First-principles data

HfZrCTe (space group P6_3mc); DFT (r2SCAN); resistivity from phonons at 300 K (in the basal plane): 15.21 μΩ cm; resistivity from phonons at 300 K (along c): 21.95 μΩ cm; electron-phonon coupling constant λ: 0.176; electrons' mean free path at 300 K: 17.62 nm
PdPt5Cu2 (space group I4/mmm); hybrid DFT (HSE06); volume: 14.3 Å³ per atom
CaBi2SnO6 (space group R3); WC; mean electron mass: 1.01 electron masses
CuZr2N (space group R3m); DFT (PBEsol) (remark: without LO-TO splitting); top optical phonon: 517 cm⁻¹
ordered Pb2CdSe1.5Te1.5 (space group Cm); SevenNet-l3i5 (machine-learned potential) (remark: without LO-TO splitting); top optical phonon: 133 cm⁻¹
CaTiO3 (space group R-3); DFT (PBEsol); shear modulus (Hill average): 63.16 GPa; Young's modulus (Hill average): 165.8 GPa; elastic constant C11: 274.1 GPa; elastic constant C12: 133.9 GPa; elastic constant C13: 83.16 GPa; elastic constant C33: 206.7 GPa [experimental value: CaTiO3 (Pnma): shear modulus 105.5 GPa (polycrystal, pulse-echo ultrasonics)]
ordered InGaS2.5Se0.5 (space group C2), -4.5% uniaxial strain along [100], other dimensions held; hybrid DFT (HSE06); mean distance to the nearest neighbour: 2.436 Å; shortest distance from In to its first shell of neighbours: 2.476 Å; longest distance from In to its first shell of neighbours: 2.779 Å
GaZn2Ge (space group R3m), on the lattice of GaAl2Ge; DFT (r2SCAN); density of states within about 0.2 eV of the Fermi level: 0.385 states/eV per atom; mean Fermi velocity: 10.98 10⁵ m/s; Drude plasma energy (mean over directions): 8.657 eV; Drude plasma energy (in the basal plane): 7.947 eV; Drude plasma energy (along c): 9.926 eV; resistivity times mean free path, ρλ (mean over directions): 8.001 10⁻¹⁶ Ω m²
Ti5Al2 (space group C2/m); DFT (PBEsol); bulk modulus: 118 GPa
In5As4Sb (space group R3m), at 1.5 GPa; DFT (r2SCAN) (remark: without LO-TO splitting); top optical phonon: 230 cm⁻¹
KNa2Au3C6 (space group C2/m); DFT (PBEsol); bulk modulus: 45 GPa
YZrZn2 (space group P4/mmm); BLYP; density of states within about 0.4 eV of the Fermi level: 0.860 states/eV per atom